Calculated properties

La₂O₅Re (P4/n, no. 85) by r2SCAN+D3(BJ) -> hole mass (harmonic mean over directions) 2.121 m_e, shear modulus (Hill average) 58.99 GPa, Young's modulus (Hill average) 154.4 GPa, elastic constant C11 244.9 GPa, elastic constant C12 118.2 GPa
2H-Ag by DFT (PBE) -> density 10.04 g/cm³, mean distance to the nearest neighbour 2.916 Å, lattice constant a 2.916 Å, lattice constant c 4.845 Å, mean distance from the Ag site to its 12 nearest neighbours 2.933 Å [observed: a = 2.93, c = 4.79 Å (diffraction); Ag (Fm-3m): density = 10.49 g/cm³ (at STP)]
HfO₈Zr₃ (Amm2, no. 38), uniaxial [010] strain of +2.25% by HSE06@PBE -> computed smallest direct gap 6.122 eV
SiGe5N8 (Pm), +2.4% biaxial strain in the (001) plane by TPSS -> electron effective mass 0.26 m_e
BiSbSe₄Sn (R3m, no. 160), uniaxial [0001] strain of -2% by DFT (r2SCAN) -> density of states within about 0.2 eV of the Fermi level 0.339 states/eV per atom, energy relative to the unstrained cell 0.624 meV/atom, uniaxial stress, positive in tension -0.334 GPa
NaCsGeH6 (F-43m) by DFT (PBEsol) -> electron effective mass 0.39 m_e
HfO₂ (P4₂/mnm, no. 136), at the lattice parameters of TiO₂ by DFT (PBEsol) -> mean distance to the nearest neighbour 1.944 Å, mean distance from the Hf site to its 6 nearest neighbours 1.957 Å
Ge₃Si (P6̄m2, no. 187) by PET-OMat-S (machine-learned potential) -> formation energy 0.02 eV/atom
AgAlPtRh (Pmmm, no. 47) by DFT (r2SCAN) -> density of states within about 0.2 eV of the Fermi level 0.699 states/eV per atom, mean Fermi velocity 3.774 10⁵ m/s
ReS₂Se₂W (P3m1, no. 156) by DFT (LDA) (remark: doubtful: it includes the strain energy of another functional's geometry) -> formation energy -0.57 eV/atom
cubic AlLaO₃ (Pm3̄m, no. 221) by DFT (PBE) -> volume 11.1 Å³/atom [observed: volume = 11.08 Å³/atom (diffraction)]
O₆Sr₂TiZr (I4/m, no. 87) by SevenNet-l3i5 (machine-learned potential) -> volume 13.3 Å³/atom
CaPb₂Zr₂ (P4/nmm, no. 129) by MACE-MPA-0 (machine-learned potential) -> bulk modulus 52 GPa
AlGaO₃ (R3̄, no. 148), (0001) in-plane biaxial strain of +3% by DFT (PBEsol) (remark: doubtful) -> hole mass (harmonic mean over directions) 1.504 m_e, energy relative to the unstrained cell 24.13 meV/atom
HfSiCSn (P3m1) by optB88-vdW -> density of states within about 0.2 eV of the Fermi level 0.375 states/eV per atom
wurtzite GeSi, (101̄0) in-plane biaxial strain of +2.4% by DFT (r2SCAN) -> computed band gap 0.35 eV [observed: Si0.5Ge0.5 (alloy, amorphous): optical gap = 1.45 eV (film, hydrogenated a-Si,Ge:H, about 50 at.% Ge, glow discharge, Tauc plot)]